Relaxed structures from a DFT study of Re on Cd's site in CdS (P63mc)

They can include metastable forms and reference structures, such as a clean host or a free molecule. Learned potentials proposed many of the starting structures, and made any amorphous part.

A periodic cell (Cd23ReS24, charge +2, net moment 1 μB), relaxed in DD-RSH-CAM with forces of up to 0.15 eV/Å left:
48
Lattice="8.2872 0 -6.7361 -4.1436 7.1769 -6.7361 4.1436 7.1769 6.7361" pbc="T T T"
Cd 2.055 8.339 -10.135
S 4.118 4.772 -7.571
S 2.059 8.382 -7.609
S 6.194 8.357 -7.61
Cd 4.115 2.429 -6.675
Cd 2.054 5.988 -6.728
Cd 6.148 5.981 -6.743
Cd 8.269 9.545 -6.724
Cd 4.134 9.572 -6.721
Cd 6.227 13.094 -6.733
S 8.279 2.392 -4.496
S 4.142 2.4 -4.152
S -2.068 5.972 -4.151
S 2.061 5.99 -4.187
S 6.218 5.984 -4.228
S 0.009 9.582 -4.235
S 4.151 9.577 -4.195
S 8.3 9.55 -4.186
S 6.227 13.154 -4.223
Cd 0.024 4.754 -3.428
Cd 4.145 4.818 -3.381
Cd 8.286 4.838 -3.401
Cd -2.007 8.367 -3.394
Cd 2.079 8.385 -3.375
Cd 6.217 8.373 -3.369
Cd 8.274 11.937 -3.369
Cd 0.032 11.957 -3.369
Cd 4.155 11.966 -3.364
S 8.292 4.789 -0.877
S 4.146 4.794 -0.848
S 2.04 8.333 -0.836
S 6.259 8.367 -0.828
S 10.578 8.512 -0.76
S -0.004 11.943 -0.837
S 4.113 11.991 -0.826
S 1.835 1.299 -0.721
S -0.013 4.526 -0.747
Cd 4.141 9.561 -0.074
Re -0.004 2.394 -0.026
Cd 4.174 2.436 -0.015
Cd 2.135 5.986 0.045
Cd 6.221 5.98 0.014
Cd 2.035 13.094 0.06
S 4.152 9.571 2.484
S 2.091 5.987 2.565
S 6.23 5.997 2.556
Cd 2.103 8.398 3.318
Cd 6.191 8.386 3.306

A periodic cell (Cd23ReS24, charge -1, net moment 2 μB), relaxed in DD-RSH-CAM:
48
Lattice="8.2872 0 -6.7361 -4.1436 7.1769 -6.7361 4.1436 7.1769 6.7361" pbc="T T T"
Cd 4.152 4.807 -10.107
S 4.133 4.775 -7.566
S 6.209 8.344 -7.621
S 2.083 8.369 -7.622
Re 8.204 2.304 -6.861
Cd 6.263 5.926 -6.779
Cd 8.262 9.568 -6.758
Cd -2.074 6.05 -6.712
Cd 2.065 5.986 -6.738
Cd 0.014 9.558 -6.75
Cd 4.151 9.552 -6.734
S 8.304 2.385 -4.524
S 4.142 2.396 -4.172
S -2.037 5.988 -4.163
S 2.068 5.987 -4.189
S 6.225 5.988 -4.226
S 0.033 9.59 -4.201
S 4.155 9.585 -4.195
S 8.292 9.585 -4.209
S 6.23 13.175 -4.222
Cd 6.292 1.247 -3.443
Cd 8.294 4.718 -3.448
Cd 4.159 4.802 -3.367
Cd -2.102 8.431 -3.442
Cd 2.086 8.379 -3.35
Cd 6.23 8.369 -3.375
Cd 0.027 11.977 -3.358
Cd 4.168 11.987 -3.362
Cd 2.079 1.214 -3.28
Cd 0.019 4.773 -3.294
S 8.277 4.758 -0.888
S 4.136 4.784 -0.828
S 2.045 8.33 -0.813
S 6.187 8.355 -0.836
S 10.366 8.423 -0.795
S 0.012 11.978 -0.817
S 4.119 11.975 -0.822
S 1.953 1.326 -0.724
S 0.027 4.548 -0.745
Cd 2.034 5.921 0.029
Cd 6.215 5.958 0.004
Cd 10.335 5.982 -0.034
Cd 4.115 9.564 -0.003
Cd 8.241 9.563 0.026
S 4.163 9.575 2.541
S 2.087 6.001 2.573
S 6.238 6.014 2.552
Cd 2.078 8.4 3.378

A periodic cell (Cd23ReS24, charge -1, net moment 4 μB), relaxed in DD-RSH-CAM:
48
Lattice="8.2872 0 -6.7361 -4.1436 7.1769 -6.7361 4.1436 7.1769 6.7361" pbc="T T T"
Cd 4.151 4.801 -10.114
S 4.135 4.779 -7.575
S 2.068 8.364 -7.592
S 6.205 8.363 -7.594
Cd 6.223 5.963 -6.769
Cd -2.077 5.99 -6.724
Cd 2.066 5.978 -6.736
Cd 4.138 9.555 -6.735
Cd 8.27 9.567 -6.749
S 8.296 2.39 -4.316
S 4.15 2.405 -4.188
S -2.052 5.993 -4.19
S 2.084 5.991 -4.196
S 6.235 5.988 -4.228
S 0.014 9.586 -4.205
S 4.154 9.577 -4.198
S 8.297 9.581 -4.206
S 6.225 13.171 -4.218
Cd 6.243 1.213 -3.396
Cd 0.019 4.79 -3.358
Cd 4.166 4.804 -3.371
Cd 8.29 4.758 -3.401
Cd -2.073 8.403 -3.4
Cd 2.08 8.383 -3.358
Cd 6.231 8.374 -3.375
Cd 4.165 11.974 -3.36
Cd 2.082 1.21 -3.346
S 8.273 4.767 -0.86
S 2.038 1.223 -0.802
S 0.001 4.706 -0.814
S 4.129 4.781 -0.833
S 2.05 8.348 -0.821
S 6.201 8.359 -0.835
S 10.343 8.38 -0.825
S 0 11.966 -0.831
S 4.132 11.956 -0.821
Re -0.045 2.333 -0.079
Cd 4.152 2.391 -0.008
Cd 2.052 5.952 0.017
Cd 6.21 5.966 0.001
Cd 10.34 5.967 -0.024
Cd 4.124 9.555 0.002
Cd 8.254 9.57 0.013
S 6.239 6.001 2.539
S 4.154 9.576 2.54
S 2.078 5.983 2.551
Cd 4.169 4.801 3.367
Cd 2.077 8.384 3.362

A periodic cell (Cd23ReS24, charge +5), relaxed in DD-RSH-CAM with forces of up to 0.10 eV/Å left:
48
Lattice="8.2872 0 -6.7361 -4.1436 7.1769 -6.7361 4.1436 7.1769 6.7361" pbc="T T T"
Cd 1.849 8.228 -10.042
S 4.145 4.783 -7.602
S 2.101 8.348 -7.596
S 6.208 8.425 -7.6
Re 8.285 2.391 -6.725
Cd 3.907 2.524 -6.665
Cd 2.091 5.982 -6.694
Cd 5.965 6.151 -6.674
Cd 4.135 9.572 -6.708
Cd 8.27 9.576 -6.692
Cd 0.263 9.7 -6.659
Cd 6.186 12.87 -6.673
S 8.304 2.385 -4.584
S 4.157 2.441 -4.185
S -2.103 5.972 -4.17
S 2.09 6.026 -4.169
S 6.198 5.99 -4.229
S 0.021 9.591 -4.214
S 4.142 9.577 -4.206
S 8.244 9.562 -4.166
S 6.227 13.149 -4.226
Cd 0.033 4.787 -3.703
Cd 4.14 4.837 -3.369
Cd 6.169 8.38 -3.356
Cd 8.256 11.935 -3.374
Cd 0.06 11.95 -3.352
Cd 8.261 5.044 -3.313
Cd -1.828 8.267 -3.31
Cd 2.101 8.41 -3.348
Cd 4.176 11.928 -3.35
S 4.141 4.778 -0.862
S 8.241 4.764 -0.865
S 6.221 8.321 -0.826
S 2.022 8.376 -0.819
S -0.007 11.962 -0.847
S 4.184 11.982 -0.82
S 1.739 1.39 -0.708
S -0.008 4.405 -0.701
S 10.679 8.557 -0.686
Cd 4.14 9.558 -0.094
Cd 6.205 5.959 0.042
Cd 2.303 6.106 0.088
Cd 2.077 12.869 0.091
S 4.14 9.56 2.491
S 2.108 5.937 2.566
S 6.253 5.946 2.569
Cd 6.219 8.35 3.025
Cd 2.046 8.376 3.036

A periodic cell (Cd23ReS24, charge +1, net moment 2 μB), relaxed in DD-RSH-CAM:
48
Lattice="8.2872 0 -6.7361 -4.1436 7.1769 -6.7361 4.1436 7.1769 6.7361" pbc="T T T"
S 4.117 4.77 -7.566
S 2.067 8.377 -7.627
S 6.164 8.398 -7.642
Cd 6.25 13.155 -6.761
Cd 4.212 2.401 -6.689
Cd 2.057 5.985 -6.73
Cd 6.112 6.044 -6.719
Cd 8.258 9.524 -6.726
Cd 4.117 9.6 -6.727
S 8.268 2.455 -4.523
S 4.14 2.396 -4.153
S -2.069 5.977 -4.161
S 2.042 5.986 -4.184
S 6.191 6.013 -4.195
S 8.311 9.547 -4.181
S -0.008 9.567 -4.246
S 4.141 9.576 -4.196
S 6.233 13.161 -4.23
Cd 6.251 1.199 -3.438
Cd 4.128 4.81 -3.371
Cd 8.271 4.807 -3.423
Cd -2.097 8.402 -3.45
Cd 2.062 8.383 -3.371
Cd 0.016 11.943 -3.378
Cd 8.281 11.945 -3.367
Cd 4.161 11.976 -3.38
Cd 0.001 4.781 -3.326
Cd 6.218 8.396 -3.34
S 8.301 4.814 -0.88
S 1.93 1.118 -0.762
S 4.107 4.767 -0.83
S 2.054 8.334 -0.826
S 6.284 8.371 -0.801
S -0.007 11.911 -0.842
S 4.15 11.939 -0.842
S -0.104 4.675 -0.703
S 10.617 8.503 -0.743
Re 0.122 2.436 -0.113
Cd 4.129 2.367 -0.042
Cd 6.2 5.962 -0.013
Cd 4.159 9.537 -0.029
Cd 2.064 13.02 0.048
Cd 2.072 5.97 0.052
S 6.219 5.977 2.532
S 4.16 9.591 2.53
S 2.084 6.002 2.578
Cd 6.203 8.361 3.331
Cd 2.116 8.397 3.392

A periodic cell (Cd23ReS24, charge +1), relaxed in DD-RSH-CAM with forces of up to 0.11 eV/Å left:
48
Lattice="8.2872 0 -6.7361 -4.1436 7.1769 -6.7361 4.1436 7.1769 6.7361" pbc="T T T"
S 4.121 4.776 -7.569
S 2.061 8.384 -7.61
S 6.203 8.355 -7.614
Cd 6.236 13.142 -6.757
Cd 4.157 2.409 -6.695
Cd 2.055 5.993 -6.733
Cd 6.179 5.973 -6.748
Cd 8.276 9.538 -6.73
Cd 4.14 9.571 -6.729
S 8.29 2.405 -4.445
S 4.139 2.394 -4.161
S -2.066 5.971 -4.166
S 2.055 5.987 -4.19
S 6.206 5.99 -4.221
S 0.009 9.573 -4.228
S 4.15 9.578 -4.197
S 8.301 9.553 -4.187
S 6.226 13.157 -4.226
Cd 6.23 1.189 -3.413
Cd 0.01 4.763 -3.364
Cd 4.134 4.805 -3.375
Cd 8.275 4.804 -3.414
Cd -2.06 8.383 -3.418
Cd 2.076 8.382 -3.368
Cd 6.218 8.378 -3.36
Cd 8.277 11.947 -3.371
Cd 0.019 11.951 -3.376
Cd 4.152 11.973 -3.375
S 8.303 4.786 -0.873
S 1.88 1.28 -0.761
S -0.004 4.574 -0.753
S 4.145 4.787 -0.837
S 2.058 8.329 -0.83
S 6.254 8.373 -0.824
S 10.542 8.483 -0.762
S 0.003 11.936 -0.837
S 4.117 11.99 -0.836
Re 0.003 2.391 -0.025
Cd 4.135 2.399 -0.026
Cd 2.089 5.955 0.038
Cd 6.224 5.971 -0.003
Cd 4.144 9.567 -0.049
Cd 2.04 13.132 0.036
S 6.222 5.994 2.542
S 4.152 9.579 2.495
S 2.083 5.993 2.571
Cd 2.106 8.401 3.357
Cd 6.191 8.379 3.354

A periodic cell (Cd23ReS24, charge -1), relaxed in DD-RSH-CAM:
48
Lattice="8.2872 0 -6.7361 -4.1436 7.1769 -6.7361 4.1436 7.1769 6.7361" pbc="T T T"
Cd 6.144 8.424 -10.19
Cd 4.132 4.789 -10.095
S 4.118 4.77 -7.558
S 2.04 8.371 -7.63
S 6.157 8.399 -7.644
Cd 6.186 6.011 -6.76
Cd 4.193 2.379 -6.715
Cd 2.043 5.979 -6.75
Cd 8.239 9.537 -6.735
Cd 4.099 9.59 -6.739
S 8.279 2.399 -4.573
S 4.129 2.395 -4.171
S -2.075 5.985 -4.182
S 2.04 5.978 -4.198
S 6.191 5.99 -4.212
S -0.01 9.568 -4.227
S 4.133 9.562 -4.198
S 8.302 9.563 -4.183
S 6.22 13.163 -4.226
Cd 6.272 1.231 -3.455
Cd 8.248 4.708 -3.426
Cd 4.129 4.802 -3.359
Cd 2.052 8.37 -3.361
Cd 6.219 8.373 -3.354
Cd -0.004 11.949 -3.362
Cd 4.156 11.968 -3.379
Cd -0.018 4.778 -3.334
Cd 10.381 8.396 -3.302
S 8.289 4.805 -0.874
S 1.926 1.179 -0.804
S -0.063 4.611 -0.765
S 4.063 4.76 -0.813
S 2.026 8.309 -0.819
S 6.255 8.341 -0.813
S -0.012 11.936 -0.825
S 4.139 11.908 -0.842
S 10.588 8.527 -0.739
Re 0.1 2.407 -0.144
Cd 4.099 2.347 -0.033
Cd 6.176 5.925 -0.02
Cd 10.366 6.04 -0.044
Cd 4.136 9.504 -0.022
Cd 2.074 13.095 0.015
Cd 1.988 5.935 0.072
S 6.209 5.964 2.53
S 4.147 9.572 2.527
S 2.054 5.997 2.606
Cd 6.205 8.352 3.36

A periodic cell (Cd23ReS24, charge -1, net moment 4 μB), relaxed in DD-RSH-CAM:
48
Lattice="8.2872 0 -6.7361 -4.1436 7.1769 -6.7361 4.1436 7.1769 6.7361" pbc="T T T"
Cd 6.185 8.39 -10.141
S 4.12 4.763 -7.578
S 2.058 8.364 -7.605
S 6.184 8.374 -7.6
Cd 2.049 5.973 -6.753
Cd 6.175 5.985 -6.758
Cd 4.117 9.567 -6.732
Cd 8.256 9.55 -6.733
S 8.282 2.395 -4.335
S 4.141 2.397 -4.197
S -2.08 5.982 -4.204
S 2.056 5.983 -4.214
S 6.204 5.976 -4.22
S -0.014 9.565 -4.221
S 4.137 9.56 -4.195
S 8.29 9.563 -4.191
S 6.208 13.158 -4.225
Cd 6.236 1.204 -3.412
Cd -0.007 4.783 -3.374
Cd 4.129 4.794 -3.372
Cd 8.265 4.753 -3.397
Cd 2.052 8.372 -3.363
Cd 6.216 8.365 -3.363
Cd -0.007 11.951 -3.371
Cd 4.146 11.962 -3.377
Cd 8.275 11.964 -3.379
Cd 10.362 8.381 -3.339
S 8.272 4.776 -0.857
S 2.042 1.162 -0.842
S -0.04 4.759 -0.828
S 4.096 4.769 -0.832
S 2.042 8.345 -0.823
S 6.219 8.348 -0.825
S 10.423 8.419 -0.798
S -0.027 11.944 -0.834
S 4.128 11.932 -0.837
Re 0.077 2.416 -0.097
Cd 4.122 2.367 -0.027
Cd 6.185 5.945 -0.013
Cd 2.029 5.957 0.033
Cd 10.341 5.998 -0.033
Cd 4.13 9.531 -0.006
Cd 8.296 9.552 0.003
Cd 2.054 13.115 -0.002
S 6.207 5.969 2.528
S 4.141 9.566 2.534
S 2.057 5.985 2.565
Cd 6.216 8.362 3.348

A periodic cell (Cd23ReS24, net moment 1 μB), relaxed in DD-RSH-CAM:
48
Lattice="8.2872 0 -6.7361 -4.1436 7.1769 -6.7361 4.1436 7.1769 6.7361" pbc="T T T"
S 4.115 4.78 -7.582
S 2.062 8.384 -7.635
S 6.181 8.393 -7.641
Cd 2.054 5.991 -6.753
Cd 6.17 6.008 -6.767
Cd 4.207 2.39 -6.732
Cd 8.268 9.539 -6.749
Cd 4.126 9.59 -6.748
S 8.288 2.426 -4.502
S 4.134 2.391 -4.186
S -2.059 5.979 -4.181
S 2.049 5.983 -4.205
S 6.201 5.999 -4.224
S -0.001 9.572 -4.239
S 4.145 9.573 -4.21
S 8.313 9.558 -4.203
S 6.228 13.166 -4.241
Cd 6.265 1.224 -3.456
Cd -2.12 8.413 -3.459
Cd 4.137 4.799 -3.387
Cd 8.274 4.76 -3.439
Cd 2.064 8.376 -3.381
Cd 6.228 8.381 -3.374
Cd 0.012 11.955 -3.381
Cd 4.16 11.978 -3.393
Cd 8.285 11.96 -3.385
Cd 0 4.772 -3.324
S 8.306 4.806 -0.886
S 4.142 11.942 -0.854
S 1.947 1.163 -0.788
S 4.11 4.773 -0.842
S 2.058 8.329 -0.839
S 6.265 8.364 -0.834
S 10.57 8.504 -0.758
S -0.002 11.931 -0.845
S -0.073 4.655 -0.745
Re 0.086 2.413 -0.105
Cd 10.386 6.032 -0.054
Cd 4.108 2.363 -0.046
Cd 2.028 5.943 0.027
Cd 6.204 5.956 -0.03
Cd 4.154 9.538 -0.041
Cd 2.068 13.097 0.019
S 6.22 5.98 2.514
S 4.16 9.581 2.506
S 2.078 6.004 2.565
Cd 2.112 8.401 3.406
Cd 6.206 8.363 3.37

A periodic cell (Cd23ReS24, net moment 5 μB), relaxed in DD-RSH-CAM:
48
Lattice="8.2872 0 -6.7361 -4.1436 7.1769 -6.7361 4.1436 7.1769 6.7361" pbc="T T T"
S 4.131 4.772 -7.591
S 2.068 8.372 -7.603
S 6.208 8.373 -7.602
Cd 2.062 5.981 -6.759
Cd 6.192 5.983 -6.768
Cd 4.137 9.573 -6.755
S 8.291 2.406 -4.286
S 4.153 2.395 -4.211
S -2.067 5.984 -4.208
S 2.064 5.988 -4.22
S 6.215 5.983 -4.226
S 0 9.565 -4.231
S 4.149 9.574 -4.217
S 8.297 9.568 -4.211
S 6.219 13.167 -4.236
Cd 6.24 1.205 -3.41
Cd 0.004 4.785 -3.372
Cd 4.139 4.794 -3.392
Cd 8.284 4.782 -3.403
Cd -2.082 8.388 -3.408
Cd 2.072 8.379 -3.38
Cd 6.223 8.374 -3.382
Cd 4.153 11.973 -3.392
Cd 8.284 11.966 -3.393
S 4.128 4.78 -0.851
S 8.287 4.786 -0.861
S -0.009 11.95 -0.852
S 4.137 11.956 -0.85
S 2.044 1.183 -0.843
S -0.019 4.756 -0.829
S 2.067 8.359 -0.839
S 6.226 8.366 -0.843
S 10.411 8.408 -0.825
Re 0.048 2.404 -0.05
Cd 4.132 2.38 -0.039
Cd 2.056 5.964 0
Cd 6.207 5.967 -0.025
Cd 10.361 5.997 -0.044
Cd -0.009 9.555 -0.015
Cd 4.147 9.557 -0.02
Cd 8.306 9.562 -0.011
Cd 2.061 13.134 -0.007
S 2.075 5.992 2.534
S 6.216 5.981 2.516
S 4.153 9.574 2.518
Cd 4.147 4.777 3.346
Cd 6.223 8.371 3.347
Cd 2.087 8.386 3.368

A periodic cell (Cd23ReS24, net moment 3 μB), relaxed in DD-RSH-CAM:
48
Lattice="8.2872 0 -6.7361 -4.1436 7.1769 -6.7361 4.1436 7.1769 6.7361" pbc="T T T"
Cd 6.118 8.44 -10.233
S 6.191 8.365 -7.67
S 4.179 4.758 -7.581
S 2.053 8.357 -7.601
Cd -2.094 6.008 -6.754
Cd 2.097 5.956 -6.765
Cd 6.272 5.965 -6.788
Cd 4.133 9.54 -6.75
Cd 4.209 2.364 -6.717
Cd 8.26 9.536 -6.747
Cd 6.204 13.079 -6.743
S 8.138 2.46 -4.431
S -0.035 9.579 -4.267
S 4.132 2.412 -4.186
S -2.051 5.999 -4.2
S 2.074 5.993 -4.223
S 6.215 6.024 -4.244
S 8.316 9.543 -4.197
S 4.139 9.57 -4.215
S 6.223 13.123 -4.205
Cd 6.202 1.173 -3.407
Cd 4.161 4.821 -3.395
Cd 8.277 4.795 -3.433
Cd 2.038 8.389 -3.411
Cd 6.219 8.391 -3.36
Cd 8.314 11.946 -3.387
Cd 0.005 11.953 -3.382
Cd 4.144 11.958 -3.364
Cd 0.031 4.797 -3.331
Cd 10.387 8.371 -3.28
S 1.967 1.237 -0.886
S 4.159 4.805 -0.857
S 8.276 4.753 -0.885
S 2.062 8.381 -0.867
S 0.091 4.692 -0.757
S 6.24 8.388 -0.818
S 0.007 11.93 -0.842
S 4.132 11.975 -0.832
S 10.495 8.341 -0.712
Re 0.012 2.388 -0.06
Cd 4.105 2.396 -0.086
Cd 2.119 6.017 0.015
Cd 6.232 5.979 -0.016
Cd 4.133 9.574 -0.014
S 6.221 5.978 2.522
S 4.12 9.59 2.528
S 2.085 6.003 2.552
Cd 6.2 8.382 3.301

A periodic cell (Cd23ReS24, net moment 5 μB), relaxed in DD-RSH-CAM:
48
Lattice="8.2872 0 -6.7361 -4.1436 7.1769 -6.7361 4.1436 7.1769 6.7361" pbc="T T T"
S 4.156 4.769 -7.586
S 2.062 8.365 -7.595
S 6.213 8.37 -7.606
Cd 2.082 5.967 -6.767
Cd 6.231 5.976 -6.775
Cd 4.136 9.555 -6.759
Cd 6.218 13.13 -6.761
S 8.265 2.406 -4.273
S 4.148 2.401 -4.203
S -2.065 5.994 -4.212
S 2.076 5.987 -4.228
S 6.229 5.995 -4.23
S -0.007 9.574 -4.242
S 4.139 9.576 -4.221
S 8.292 9.562 -4.209
S 6.221 13.15 -4.223
Cd 6.217 1.186 -3.398
Cd 0.01 4.797 -3.383
Cd 4.159 4.805 -3.399
Cd 8.289 4.79 -3.402
Cd -2.092 8.4 -3.415
Cd 2.057 8.381 -3.401
Cd 6.211 8.383 -3.371
Cd 10.365 8.376 -3.356
Cd 4.145 11.965 -3.381
Cd 8.301 11.958 -3.391
S 4.152 4.785 -0.861
S 8.283 4.775 -0.86
S 2.064 8.363 -0.857
S 0.008 11.947 -0.851
S 2.021 1.211 -0.847
S 0.012 4.745 -0.837
S 6.219 8.375 -0.835
S 10.395 8.374 -0.814
S 4.138 11.96 -0.844
Cd 4.124 2.389 -0.053
Re 0 2.394 -0.029
Cd 2.085 5.976 -0.014
Cd 6.223 5.976 -0.016
Cd -0.006 9.551 -0.012
Cd 4.132 9.565 -0.016
Cd 8.305 9.559 -0.004
Cd 2.065 13.165 -0.015
S 2.078 5.991 2.521
S 6.217 5.988 2.525
S 4.133 9.579 2.52
Cd 4.146 4.78 3.347
Cd 6.205 8.384 3.338

A periodic cell (Cd23ReS24, charge +2, net moment 3 μB), relaxed in DD-RSH-CAM with forces of up to 0.11 eV/Å left:
48
Lattice="8.2872 0 -6.7361 -4.1436 7.1769 -6.7361 4.1436 7.1769 6.7361" pbc="T T T"
S 4.118 4.781 -7.574
S 2.059 8.378 -7.623
S 6.171 8.41 -7.639
Cd 6.25 13.088 -6.756
Cd 4.157 2.433 -6.696
Cd 2.054 5.987 -6.718
Cd 6.086 6.069 -6.723
Cd 8.269 9.526 -6.717
Cd 4.114 9.595 -6.721
S 8.302 2.468 -4.536
S 4.148 2.405 -4.168
S -2.069 5.965 -4.157
S 2.043 5.993 -4.176
S 6.182 6.013 -4.213
S 8.304 9.549 -4.172
S 0.004 9.568 -4.248
S 4.144 9.577 -4.198
S 6.236 13.166 -4.24
Cd 6.196 1.171 -3.411
Cd 0.008 4.773 -3.369
Cd 4.125 4.818 -3.372
Cd 8.256 4.875 -3.404
Cd -2.029 8.367 -3.427
Cd 2.074 8.388 -3.362
Cd 0.035 11.939 -3.372
Cd 8.272 11.944 -3.371
Cd 4.166 11.969 -3.376
Cd 6.209 8.394 -3.344
S 8.291 4.804 -0.883
S 1.857 1.149 -0.755
S 4.111 4.767 -0.837
S 2.058 8.337 -0.819
S 6.283 8.358 -0.808
S 0.007 11.909 -0.843
S 4.152 11.951 -0.839
S -0.092 4.644 -0.674
S 10.633 8.486 -0.745
Re 0.062 2.428 -0.074
Cd 4.143 2.39 -0.029
Cd 6.199 5.958 -0.001
Cd 4.166 9.543 -0.042
Cd 2.112 5.99 0.064
Cd 2.069 13.004 0.058
S 6.23 5.973 2.538
S 4.173 9.587 2.524
S 2.094 5.987 2.586
Cd 2.117 8.398 3.302
Cd 6.213 8.353 3.299
